## Y-Cu-Zn-Ga compound Y3Cu9ZnGa5 (C2/c), dopants far apart
r2SCAN results
shortest Zn···Zn pair distance d_min: 4.972 Å

## Ge3 Si3 Ti10 (Amm2), neutral germanium-on-titanium antisite (next to 3 Ge, 3 Si and 2 Ti), 32-atom supercell
PBEsol results
density of electronic states g(E) within roughly 0.4 eV on either side of the Fermi level: 0.739 states/eV per atom

## F1 O1 V1 (P41212)
PBEsol results
density of electronic states g(E) within roughly 0.4 eV on either side of the Fermi level: 0.644 states/eV per atom
spin polarisation in the vicinity of the Fermi level: 99.98 %
maximum local spin moment: 1.585 Bohr magnetons

## Tl2InTiCl6 (R-3), S substituting for Cl, 1 in 18
PBEsol results
density of electronic states g(E) within roughly 0.4 eV on either side of the Fermi level: 0.387 states/eV per atom
spin polarisation in the vicinity of the Fermi level: 78.44 %
cell spin magnetic moment: 2 Bohr magnetons
maximum local spin moment: 0.728 Bohr magnetons

## Mn-Fe-Co-Ni compound MnFe3Co4Ni8 (Pmm2)
PBEsol+DMFT results
maximum PM-phase persistent d-shell moment: 3.306 Bohr magnetons
largest instantaneous d-shell magnetic moment: 3.520 Bohr magnetons

## (11-20)-oriented Al2 As2 B1 P1 surface (P3m1), 5.6 Å thick layer
LDA results
VBM depth below vacuum: 4.93 eV

## CsCr5S8 (C2/m)
r²SCAN0 results
remark: not the ground state
calculated largest eigenvalue gap in the neighborhood of the Fermi level: 2.635 eV
calculated HOMO-LUMO gap: 2.635 eV
maximum local spin moment: 3.022 Bohr magnetons

## Al5 As3 B1 N3 (P3m1), selenium-for-arsenic substitution (site 3 of 3), 1 out of 12
PBEsol results
energy of substitution: -0.37 eV

## As1 Cd1 H1 K2 (P21/m), neutral interstitial cadmium, 30-atom supercell, elemental reference states
r2SCAN results
energy of formation: 1.75 eV

## ScRuPtSn (I-4m2), (100) surface, 8.6 Å film
PBEsol results
density of electronic states g(E) within roughly 0.2 eV on either side of the Fermi level: 0.488 states/eV per atom

## MgAg8Sn2 (C2/m)
r²SCAN+rVV10 results
density of electronic states g(E) within roughly 0.4 eV on either side of the Fermi level: 0.261 states/eV per atom

## Au-In-Ga compound Au2InGa2 (P63/mmc), neutral gold vacancy defect, 30-atom supercell
PBEsol results
density of electronic states g(E) within roughly 0.4 eV on either side of the Fermi level: 0.362 states/eV per atom

## C1 Cu2 K2 Si3 (I4mm)
HSE06 results
electron band mass: 0.47 m_0

## (1 0 0)-oriented As1 Co2 La1 N1 surface (Cmcm), 3.7 Å thick layer
HSEsol results
calculated E_g: 0.00 eV
observed: bulk As1 Co2 La1 N1 (Cmcm): band gap 0 eV (metallic, no gap)

## lanthanum platinum aluminum silicide (La2Pt4AlSi3) (C222), indium-for-silicon substitution (4-fold site), 1 out of 9
PBEsol results
density of electronic states g(E) within roughly 0.4 eV on either side of the Fermi level: 0.553 states/eV per atom

## SrAu2AgZn2 (P-3m1), (11-20) surface, 4.5 Å film
r2SCAN results
nearest-neighbor distance averaged over all atoms: 2.745 Å
film thickness (nucleus to nucleus): 2.546 Å
shortest interatomic distance: 2.609 Å

## Cs5F4Cl (C2/m), neutral H interstitial, 30-atom cell
optB88-vdW results
remark: doubtful: the moment doesn't fit the electron count, so bands are partly filled on this k-mesh
cell spin magnetic moment: 0.750 Bohr magnetons
maximum local spin moment: 0.024 Bohr magnetons

## yttrium gallium selenide (Y3GaSe2) (Immm), (0 1 0) slab, 5.7 Å thick layer
HSEsol results
density of electronic states g(E) within roughly 0.2 eV on either side of the Fermi level: 0.270 states/eV per atom

## (1 0 0)-oriented theta-Al2O3 surface, 22.9 Å thick layer
r²SCAN+rVV10 results
CBM depth below vacuum: 1.93 eV
observed: Al2O3 (phase not stated): electron affinity 1.92 eV

## Sc-Au-Ag compound Sc2AuAg3 (P4mm)
r2SCAN results
cell parameter a: 3.537 Å
c-axis length: 8.865 Å

## vanadium molybdenum gallium carbide (VMo3Ga2C2) (P3m1), neutral gallium-on-vanadium antisite, 32-atom supercell, elemental reference states
r²SCAN+D3(BJ)+SOC results
energy of formation: 2.85 eV

## Ru-Ir-Cu-Al compound Ru3Ir2Cu2Al3 (P-1), neutral iridium vacancy defect, 30-atom supercell
r2SCAN results
density of electronic states g(E) within roughly 0.4 eV on either side of the Fermi level: 0.839 states/eV per atom

## (0 0 1)-oriented orthorhombic YCrO3 surface, 5.2 Å thick layer
PBEsol results
remark: not the ground state
VBM depth below vacuum: 3.98 eV

## Li2MgRuO4 (P2/m), neutral Mg-on-Li antisite (site 1 of 2), 32-atom cell
CAM-B3LYP results
remark: doubtful
calculated largest eigenvalue gap in the neighborhood of the Fermi level: 4.117 eV